1. Sn$_3$Sc$_2$N$_4$ (space group P$\bar{3}$m1): DFT-LDA volume 13.7 Å³ per atom
2. C4F12O5Sb2 (space group C2/c), at 2 GPa: rVV10 volume 12.6 Å³ per atom [expt.: C4F12O5Sb2 (C2/c) at ambient pressure: volume = 14.76 Å³/atom (diffraction)]
3. PS$_2$ (space group C2/m): rev-vdW-DF2 volume 21.1 Å³ per atom
4. β-InSe (space group P6$_3$/mmc), -2% [0001] uniaxial strain: DFT-LDA volume 28.1 Å³ per atom
5. ordered Ti$_{0.5}$Hf$_{0.5}$N (space group R$\bar{3}$m), at p = 6 GPa: r2SCAN meta-GGA volume 10.4 Å³ per atom
6. GaAuSc (space group P$\bar{6}$2m): optPBE-vdW volume 18.7 Å³ per atom
7. BaSbTe$_2$F (space group P4/mmm): DFT (PBEsol) volume 30.7 Å³ per atom
8. FeCaC (space group P4/nmm): PET-OMat-S (machine-learned potential) volume 16.4 Å³ per atom
9. As$_4$SeO$_7$ (space group P$\bar{1}$): r²SCAN+D3(BJ) volume 16.9 Å³ per atom
10. Cu$_3$Pd$_4$Ge (space group I4/mmm): r2SCAN meta-GGA volume 13.5 Å³ per atom
11. Cd$_6$S$_2$SeTe$_3$ (space group P3m1): Stillinger-Weber (force field) volume 29.7 Å³ per atom
12. ordered Hf$_{0.5}$Zr$_{0.5}$Mo$_2$O$_8$ (space group C2), -0.5% equibiaxial strain in (001): PET-OMAD-S (machine-learned potential) volume 12.7 Å³ per atom
13. ZnAg$_2$F$_4$ (space group I4/mmm): BLYP volume 15.1 Å³ per atom
14. Ga$_4$P$_3$Bi (space group I$\bar{4}$2m): PET-OMat-S (machine-learned potential) volume 23.5 Å³ per atom
15. ordered In$_{0.75}$Ga$_{0.25}$As (space group Amm2), +3% equibiaxial strain in (001): HSE06 hybrid DFT volume 29.5 Å³ per atom
16. hemusite (MoSnCu$_6$S$_8$), at p = 4 GPa: PET-OMat-S+D3(BJ) (machine-learned potential) volume 18.0 Å³ per atom